At the WC level, In₃Ga₂P₂As₃ (R3m) shows a mean atomic volume of 25.4 A^3/atom. At the PBE+D3(BJ) level, InGaSSe (P6̄m2) shows a mean atomic volume of 25.3 A^3/atom. According to optB88-vdW, HfSSe (P3̄m1) has a mean atomic volume of 24.0 A^3/atom. At the GGA-PBEsol level, CsRbSnF₆ (P3m1) shows a mean atomic volume of 18.1 A^3/atom. According to SCAN, Cu2PbO2 (C2/c) has a mean atomic volume of 14.9 A^3/atom. When Cu2PbO2 (C2/c) is measured, the volume is 15.08 Å³/atom (diffraction). At the SevenNet-l3i5 (machine-learned potential) level, B2 ScAl (Pm-3m) shows a mean atomic volume of 19.3 A^3/atom. According to r2SCAN meta-GGA, cubic perovskite KSnI3 (Pm-3m) has a mean atomic volume of 47.6 A^3/atom. At the PET-OMAD-S (machine-learned potential) level, Sc₆InB₂Sb (P4/mmm) shows a mean atomic volume of 19.5 A^3/atom. At the SevenNet-0 (machine-learned potential) level, TaWMo₂N₂ (P2₁/m) (+1.5% uniaxial strain along [100]) shows a mean atomic volume of 12.4 A^3/atom. At the rev-vdW-DF2 level, Mg3ZnSe4 (R-3m) shows a mean atomic volume of 20.8 A^3/atom. At the PET-OMat-S (machine-learned potential) level, Li₂GaAlGe₂ (R3m) shows a mean atomic volume of 18.2 A^3/atom. According to DFT-LDA, NaAl₂NbO₆ (P4mm) (remark: doubtful: it relaxed to a cell whose proportions differ from the given one's by over 8%) has a mean atomic volume of 11.7 A^3/atom. At the PBE+D3(BJ) level, PbZn₂I₆ (R3m) shows a mean atomic volume of 34.3 A^3/atom. At the WC level, B20 CoSi (P2₁3) shows a mean atomic volume of 10.6 A^3/atom. At the SevenNet-l3i5 (machine-learned potential) level, Ta3Nb3C2N (P3) shows a mean atomic volume of 14.1 A^3/atom. At the PET-MAD-S 1.6+D3(BJ) (machine-learned potential) level, bismoclite (BiOCl) (at 6 GPa) shows a mean atomic volume of 17.1 A^3/atom. Experiment gives BiOCl (P4/nmm) at ambient pressure a volume of 18.59 Å³/atom (diffraction).